DFT results

Crystal	Symmetry	System	experimental value	Functional	Remark	Result
Cd4MgZnSe5Te	Cm	-	-	r²SCAN+D3(BJ)	-	volume 28.0 Å³ per atom
Mg3Rh2Cu	P4/mmm	-	-	vdW-DF2	-	volume 16.1 Å³ per atom
Bi3SbS3Te3	Pm	-	-	rVV10	-	volume 31.0 Å³ per atom
Ta3Ir2In3	P-62m	-	-	mBEEF	doubtful: it includes the strain energy of another functional's geometry	formation enthalpy -0.22 eV per atom
Ba2SrLa3Ca6	I4mm	+3% biaxial strain in the (110) plane	-	r²SCAN	without LO-TO splitting	top zone-centre optical mode 152 cm^-1
CsCaAt₃	P6₃/mmc	-	-	r²SCAN	-	mean high-frequency relative permittivity 3.562; long-wavelength refractive index n∞ averaged over polarisation directions 1.887; birefringence (ne − no) 0.001
Fe3Pt3Sb2As	P-6	on the lattice of Fe3Ni3Sb2As	-	r²SCAN	-	average DOS within approximately ±0.2 eV of the Fermi level 0.477 states/eV per atom; degree of spin polarisation around EF -23.36 %; largest local spin magnetic moment μ_spin 2.737 μB
Sc₆YInO₁₂	R3̄	-	-	HSEsol	-	theoretical smallest direct gap 6.154 eV; direction-averaged hole mass mh (harmonic mean) 2.162 m_e; VRH shear modulus G 79.62 GPa; E_VRH 209.1 GPa; single-crystal elastic constant C11 297.8 GPa; single-crystal elastic constant C12 114.1 GPa
K₃Sr₃P₂Sb	P6̄2m	-	-	PBEsol	doubtful: two programs disagree under PBEsol; without LO-TO splitting	top zone-centre optical mode 211 cm^-1
CsLi₂Bi	Pmmn	-	-	WC	-	volume 32.9 Å³ per atom
ordered BaSi₀.₇₅Ge₀.₂₅O₃	P1	-	-	MACE-MPA-0 (machine-learned potential)	-	vt (polycrystal) 2.517 km s⁻¹; θD from elastic constants 324.1 K
hexagonal gallium(III) sulfide	-	+2% biaxial strain in the (0001) plane	-	MACE-MPA-0 (machine-learned potential)	-	strain energy per atom 3.350 meV atom⁻¹; average in-plane stress (tensile positive) 1.078 GPa
YNi₂Si₂	I4/mmm	-1% biaxial strain in the (110) plane	unstrained YNi2Si2 (I4/mmm): volume = 14.97 Å³/atom (diffraction)	PET-OMAD-S (machine-learned potential)	-	volume 14.4 Å³ per atom
Co₄PtAl₅	P4/mmm	+3.38% shear strain between [110] and [001]	-	r²SCAN	without LO-TO splitting	top zone-centre optical mode 425 cm^-1
Y₂Fe₂BC	Imma	-	-	r²SCAN	-	average DOS within approximately ±0.4 eV of the Fermi level 0.890 states/eV per atom; highest Γ-point phonon frequency of the simulation cell 602.9 cm^-1; ΔH_mix relative to YFeB (P4/nmm) and YFeC (P4/nmm) 32.13 meV atom⁻¹
SrMg2N2	P-3m1	+0.75% uniaxial strain along [1-100]	-	PBEsol	-	volume 14.3 Å³ per atom
Sr₈BaLaZn₂	I4/mmm	-	-	HSE06	-	volume 47.0 Å³ per atom
HfV₃N₄	Pmm2	-	-	PBEsol	-	theoretical energy band gap 0.00 eV
magnesium gallium selenide	P4̄2m	-	-	PBEsol	doubtful	mean high-frequency relative permittivity 6.976; direction-averaged lattice contribution to the thermal conductivity at 300 K 8.117 W/m-K; lattice thermal conductivity perpendicular to the c axis at 300 K 9.909 W/m-K; lattice thermal conductivity in the c direction at 300 K 4.532 W/m-K; Tr(κL)/3 at 300 K with zero isotopic mass variance 8.386 W/m-K; long-wavelength refractive index n∞ averaged over polarisation directions 2.641
LaRh2Pt3	Cmmm	-	-	r²SCAN+SOC	-	average DOS within approximately ±0.2 eV of the Fermi level 0.685 states/eV per atom
InSc₃SeTe₅	R3m	-	-	sX-LDA	-	theoretical energy band gap 0.56 eV
BaSiSe3	C2/m	-	-	LDA	-	theoretical smallest direct gap 2.296 eV
β-tin	-	+1.5% uniaxial strain along [100]	unstrained Sn (I41/amd): volume = 27.06 Å³/atom (298 K, diffraction)	MS-B86bl	-	volume 27.3 Å³ per atom
cubic perovskite KTO	-	started as Pm-3m	electronic permittivity = 4.592, refractive index = 2.24 (cubic perovskite, at 633 nm, 298 K)	LDA	-	mean high-frequency relative permittivity 5.476; long-wavelength refractive index n∞ averaged over polarisation directions 2.340; birefringence (ne − no) 0.000
HfMoGe	Pnma	-0.5% biaxial strain in the (010) plane	-	PBEsol	-	lowest zone-centre optic mode frequency (negative when imaginary) 84.60 cm^-1
zinc-blende BeS	F-43m	-2% uniaxial strain along [001]	-	GLLB-SC	-	theoretical smallest direct gap 7.374 eV
tetragonal Ru₂Ge₃	-	at 12 GPa	Ru2Ge3 (tetragonal high-temperature phase, P-4c2) at ambient pressure: band gap = 0.34 eV (high-temperature phase, gap derived from resistivity, resistivity vs temperature)	r²SCAN	-	theoretical energy band gap 0.40 eV
MgYInCu	F4̄3m	-	-	PET-OMat-S (machine-learned potential)	without LO-TO splitting	top zone-centre optical mode 201 cm^-1
ordered Al₀.₇₅In₀.₂₅Se	Pm3̄m	-0.8% uniaxial strain along [110]	-	HSE06	-	theoretical energy band gap 0.00 eV
RbBa₂TaO₅	Immm	-	-	PBEsol	-	formation enthalpy -2.78 eV per atom
Hf2Ti3ZrN6	P-3m1	-	-	PBEsol	-	theoretical energy band gap 0.00 eV
Ti2Au3	C2/m	-	-	r²SCAN	-	formation enthalpy -0.40 eV per atom